Experimentally, unstrained SrF2 (fluorite, Fm-3m) has a highest zone-centre phonon of 383 cm⁻¹ (300 K). GGA-PBEsol gives cubic SrF2 (Fm-3m) (-2.25% biaxial strain in the (001) plane, other dimensions held) (remark: without LO-TO splitting) a highest-frequency Γ mode without LO–TO splitting of 312 cm⁻¹.

r²SCAN predicts that Al2PSb (R3m, rhombohedral) (at 4 GPa) (remark: without LO-TO splitting) has a highest-frequency Γ mode without LO–TO splitting of 446 cm⁻¹.

r²SCAN gives GeSi7 (Pmm2, orthorhombic) (+3% shear strain between [100] and [010]) (remark: without LO-TO splitting) a highest-frequency Γ mode without LO–TO splitting of 511 cm⁻¹.

MACE-MPA-0 (machine-learned potential) gives RbLi4La (P6/mmm, hexagonal) (-1% uniaxial strain along [0001]) (remark: doubtful: it relaxed to a cell whose proportions differ from the given one's by over 8%; without LO-TO splitting) a highest-frequency Γ mode without LO–TO splitting of 263 cm⁻¹.

PET-OMat-S+D3(BJ) (machine-learned potential) gives InGaSeTe (R3m, rhombohedral) (-1.2% biaxial strain in the (0001) plane) (remark: without LO-TO splitting) a highest-frequency Γ mode without LO–TO splitting of 252 cm⁻¹.

SevenNet-l3i5 (machine-learned potential) predicts that Ag2Cu2OS (Cmm2, orthorhombic) (remark: doubtful: it relaxed to a cell whose proportions differ from the given one's by over 8%; without LO-TO splitting) has a highest-frequency Γ mode without LO–TO splitting of 524 cm⁻¹.

GGA-PBEsol gives InGaMgO4 (R3m, rhombohedral) (remark: without LO-TO splitting) a highest-frequency Γ mode without LO–TO splitting of 646 cm⁻¹.

PET-OMat-S+D3(BJ) (machine-learned potential) gives α-Zr2N2S (+2.4% biaxial strain in the (11-20) plane) (remark: without LO-TO splitting) a highest-frequency Γ mode without LO–TO splitting of 577 cm⁻¹.

Experiment gives Si0.5Ge0.5 (diamond-type random alloy, Fd-3m) a highest zone-centre phonon of 490 cm⁻¹ (film, 300 K, Raman scattering). PW91 gives SiGe (Pmna, orthorhombic) (remark: without LO-TO splitting) a highest-frequency Γ mode without LO–TO splitting of 476 cm⁻¹.

Experiment gives CdS (F-43m) a highest zone-centre phonon of 246 cm⁻¹ (film, 4.1 nm, 100 K, in situ resonant Raman). rev-vdW-DF2 predicts that CdS (P63/mmc, hexagonal) (remark: without LO-TO splitting) has a highest-frequency Γ mode without LO–TO splitting of 259 cm⁻¹.

PET-OMat-S (machine-learned potential) gives Mg3Zn2Cd3Te8 (Pm, monoclinic) (remark: without LO-TO splitting) a highest-frequency Γ mode without LO–TO splitting of 262 cm⁻¹.

MACE-MPA-0 (machine-learned potential) predicts that LaScTa2O8 (Cm, monoclinic) (remark: without LO-TO splitting) has a highest-frequency Γ mode without LO–TO splitting of 876 cm⁻¹.

GGA-PBEsol predicts that Li2WO4 (Fd-3m, cubic) (-1.2% biaxial strain in the (001) plane) (remark: without LO-TO splitting) has a highest-frequency Γ mode without LO–TO splitting of 929 cm⁻¹.

GGA-PBEsol predicts that Ba4Te3Se (Pm-3m) (remark: without LO-TO splitting) has a highest-frequency Γ mode without LO–TO splitting of 113 cm⁻¹.

LDA gives In2NAs (R3m, rhombohedral) (-3% biaxial strain in the (0001) plane) (remark: without LO-TO splitting) a highest-frequency Γ mode without LO–TO splitting of 487 cm⁻¹.

LDA gives tetragonal GeS2 (I-42d, tetragonal) (remark: without LO-TO splitting) a highest-frequency Γ mode without LO–TO splitting of 401 cm⁻¹.